DFT results

In experiments on In2O3 (Ia-3), the electron affinity is 4.5 eV. HSE06@PBE predicts that a (001) slab of indium oxide (space group C2/c) (d$_{slab}$ = 7.9 Å) has an electron affinity χ of 4.78 eV.
HSE06@PBE gives a (101) slab of rutile magnesium fluoride (space group P4$_{2}$/mnm) (d$_{slab}$ = 5.2 Å) an electron affinity χ of 1.96 eV.
PBEsol predicts that a (11$\bar{2}$0) slab of copper indium oxide (space group P3m1) (d$_{slab}$ = 3.4 Å) has an electron affinity χ of 4.22 eV.
PBE gives a (001) slab of ordered Hf$_{0.5}$Ti$_{0.5}$O$_{2}$ (space group P2/c) (d$_{slab}$ = 7.6 Å) an electron affinity χ of 3.72 eV.
When SiO2 (phase not stated) is measured, the electron affinity is 0.9 eV. PBE0@PBE predicts that a (0001) slab of alpha-quartz silica (space group P3$_{2}$21) (d$_{slab}$ = 9.1 Å) has an electron affinity χ of 3.75 eV.
r2SCAN predicts that a free-standing 2D crystal of BiSbSeTe$_{2}$ has an electron affinity χ of 4.47 eV.
LDA gives the (11-20) surface of CdSiNSb (space group P3m1) (5.9 Å film) an electron affinity χ of 4.27 eV.
PBE0@PBE gives a (001) slab of β-TaNO (d$_{slab}$ = 10.2 Å) an electron affinity χ of 4.25 eV.
PBEsol predicts that the (010) surface of LaYO3 (space group P21/m) (7.5 Å film) has an electron affinity χ of 1.33 eV.
LDA gives a (11$\bar{2}$0) slab of GaAlAsBi (space group R3m) (d$_{slab}$ = 10.8 Å) an electron affinity χ of 4.53 eV.
Experimentally, PbS (Fm-3m) has an electron affinity of 4.6 eV (300 K). PBEsol predicts that a (001) slab of galena (lead sulfide) (space group Fm$\bar{3}$m) (d$_{slab}$ = 14.8 Å) has an electron affinity χ of 3.64 eV.
PBE gives the (110) surface of Si2N2O (space group Cmc21) (4.7 Å film) an electron affinity χ of 3.47 eV.
In experiments on the (100) surface of Ga2O3 (C2/m), the electron affinity is 4 eV (single crystal, (100) face, photoemission spectroscopy). WC gives a (100) slab of monoclinic gallium oxide (d$_{slab}$ = 12.1 Å) an electron affinity χ of 5.41 eV.
PBEsol gives the (001) surface of Na3AsS4 (space group P-421c) (10.8 Å film) an electron affinity χ of 4.18 eV.
PBE predicts that a free-standing 2D crystal of gallium selenide has an electron affinity χ of 4.01 eV.
HSE06@PBE gives the (11-20) surface of Zn2SeTe (space group R3m) (6.3 Å film) an electron affinity χ of 3.48 eV.
RPBE predicts that the (11-20) surface of In2PSb (space group R3m) (8.9 Å film) has an electron affinity χ of 3.84 eV.
PBE0@PBE predicts that a (100) slab of ordered AlSe$_{0.5}$S$_{0.5}$ (space group Pmn2$_{1}$) (d$_{slab}$ = 11.2 Å) has an electron affinity χ of 3.47 eV.
r2SCAN+D3(BJ)-ATM gives a (11$\bar{2}$0) slab of CsCd$_{4}$P$_{3}$ (space group R$\bar{3}$m) (d$_{slab}$ = 6.5 Å) an electron affinity χ of 3.75 eV.
LDA gives the (11-20) surface of InAlSb2 (space group P3m1) (6.7 Å film) an electron affinity χ of 4.63 eV.
PBEsol predicts that a (110) slab of zircon (ZrSiO$_{4}$) (d$_{slab}$ = 4.6 Å) has an electron affinity χ of 3.70 eV.
PBE predicts that a (11$\bar{2}$0) slab of K$_{4}$ZnP$_{2}$ (space group R$\bar{3}$m) (d$_{slab}$ = 8.4 Å) has an electron affinity χ of 1.79 eV.
LDA predicts that a (11$\bar{2}$0) slab of ordered LiZnP$_{0.5}$As$_{0.5}$ (space group R3m) (d$_{slab}$ = 8.3 Å) has an electron affinity χ of 3.05 eV.
optB88-vdW predicts that a sheet of HfNCl (space group Pmmn) (1 layer) has an electron affinity χ of 4.34 eV.